First-principles data

With HSE06, we obtain for Rh6NiCu [C2/m, #12] a calculated bandgap energy of 0.00 eV.
Calculations on fcc Ar [Fm-3m] (at 3 GPa) with vdW-DF3-opt1 (remark: doubtful) yield a mh* (harmonic average over directions) of 1.551 mₑ.
With HSE06+D3(BJ), we obtain for Cu4Sb4Se3STe4 [Pm, #6] (-3% biaxial strain in the (001) plane) a calculated Eg (direct) of 0.958 eV.
Calculations on Zn2GaMg [Pmma] (-1% uniaxial strain along [001]) with HSE06 yield a volume of 17.0 Å^3/atom.
With MACE-MPA-0 (machine-learned potential), we obtain for Cu3VSe4 (copper vanadium selenide) [P-43m, #215] (started as P-43m) an E_form of -0.49 eV atom⁻¹.
With r2SCAN, we obtain for pyrochlore Lu2V2O7 (at 2 GPa) a unit cell dimension a of 9.889 Å, a density of 7.744 g/cm3, a ⟨dNN⟩ of 1.986 Å, a shortest O–neighbor distance in the first coordination shell of 1.927 Å, a maximum distance from O to its first-shell neighbors of 2.141 Å and a (V − V0)/V0 of -0.902 %. Experiment gives Lu2V2O7 (Fd-3m) at ambient pressure a = 9.933 Å (X-ray diffraction).
With MACE-MPA-0 (machine-learned potential), we obtain for SrAuSe2 [C2/m, #12] (remark: doubtful: the cells may differ in a second way, such as a distortion that only some of them made, so their differences needn't come from the stated change) an E_form of -0.81 eV atom⁻¹.
Calculations on Cr2FeGaN [P4/mmm, #123] (+1.2% biaxial strain in the (001) plane) with PBEsol yield an electronic DOS in a window of about ±0.2 eV centered on the Fermi energy of 0.849 states/eV per atom, a spin polarization around the Fermi energy of -2.52 %, a maximum atom-resolved spin moment of 1.323 Bohr magnetons, a magnetocrystalline anisotropy energy E_MCA (positive favors an easy axis) of 0.002 meV per atom, a MAE per unit volume (positive for easy-axis anisotropy) of 0.025 MJ/m³ and an orbital contribution to the magnetic moment of the most magnetic element of 0.061 Bohr magnetons.
Calculations on BaPtZn3 [Pm-3m, #221] with r2SCAN yield a Poisson's ratio (Hill) of 0.320.
Calculations on TiMoAlC [P-3m1] with rSCAN (remark: doubtful: it includes the strain energy of another functional's geometry) yield an E_form of -0.55 eV atom⁻¹.
With r2SCAN, we obtain for Ti3MnPt12 [Im-3m, #229] (on the lattice of MnCr3Pt12) a bulk elastic modulus of 269 GPa.
Calculations on ordered PdSi0.25Ge0.75 [Pmm2, #25] with optB86b-vdW yield an electronic DOS in a window of about ±0.2 eV centered on the Fermi energy of 0.738 states/eV per atom.
With r2SCAN, we obtain for MoCoSi [Pnma] a unit cell dimension a of 6.019 Å, a lattice parameter b of 3.586 Å, a lattice constant c of 6.879 Å, a density of 8.186 g/cm3 and a ⟨dNN⟩ of 2.335 Å.
With r²SCAN+D3(BJ), we obtain for Ca3Fe2O5Br2 [I4/mmm, #139] (-3% biaxial strain in the (001) plane) (remark: doubtful: the k-mesh, or the interpolation on it, may be too coarse) a magnetic moment of 0.72 μB per atom.
With PBEsol, we obtain for MgSnO3 (magnesium metastannate) [Cmcm, #63] (remark: doubtful) a mh* (harmonic average over directions) of 2.129 mₑ.
Calculations on C8H6O2 [P21/c, #14] with r²SCAN+rVV10 yield an E_form of -0.15 eV atom⁻¹.
With r2SCAN, we obtain for CrGeAl2 [I4/mmm] (at 20 GPa) a magnetic moment of 0.00 μB per atom.
With HSEsol+SOC, we obtain for WIr2Co [Ama2, #40] an electronic DOS in a window of about ±0.2 eV centered on the Fermi energy of 0.413 states/eV per atom.
With PBEsol, we obtain for MnFe3 [P63/mmc] (remark: doubtful) a bulk elastic modulus of 244 GPa.
With PBEsol, we obtain for Ir3Co2 [I4/mmm, #139] (remark: doubtful: two programs disagree under PBEsol) a magnetic moment of 0.40 μB per atom.
With TASK, we obtain for MgHgZn3Se5 [Imm2] a CBM effective mass of 0.19 mₑ.
With BEEF-vdW, we obtain for Hf2Mn3Fe [R-3m, #166] (+2.25% biaxial strain in the (10-10) plane) a spin polarization around the Fermi energy of 12.11 % and a maximum atom-resolved spin moment of 1.634 Bohr magnetons.
Calculations on FeGe2 (iron digermanide) [P4/mmm, #123] (spins alternating (001) planes) with PBEsol yield a maximum atom-resolved spin moment of 0.144 Bohr magnetons and an E − EFM (reference started ferromagnetic) of 0.16 meV per Fe atom. Experiment gives FeGe2 (I4/mcm) an ordered moment of 1.2 μB (for Fe).
Calculations on Pt3Co2 [Cmmm, #65] with r2SCAN yield an E_form of -0.11 eV atom⁻¹.
Calculations on K5CuAs2 [R-3m, #166] with HSE12s yield a calculated Eg (direct) of 1.410 eV.
Calculations on C9H6FNO3Se [P-1, #2] with rVV10 (remark: doubtful) yield a mh* (harmonic average over directions) of 2.843 mₑ.
With HSE06, we obtain for V2CrS4Se2 [P3m1, #156] (+1.5% biaxial strain in the (0001) plane) (remark: doubtful: the run may have ended in a false, metastable or unconverged electronic or spin state) a maximum atom-resolved spin moment of 1.128 Bohr magnetons.
Calculations on ordered Ta0.5Nb0.5Co2 [P-3m1, #164] with PBEsol (remark: doubtful: two programs disagree under PBEsol) yield a magnetic moment of 0.20 μB per atom.
With PET-MAD-S 1.6 (machine-learned potential), we obtain for HfTiAsB [P63mc] an E_form of -0.90 eV atom⁻¹.
With PBEsol, we obtain for VSn [P6/mmm] a volume of 19.3 Å^3/atom.
Calculations on GaAl4BP6 [Cm, #8] (+3% uniaxial strain along [010]) with PBEsol yield a CBM effective mass of 0.40 mₑ.
With GAM, we obtain for Zn5In2Se8 [I-4m2, #119] a CBM effective mass of 0.12 mₑ.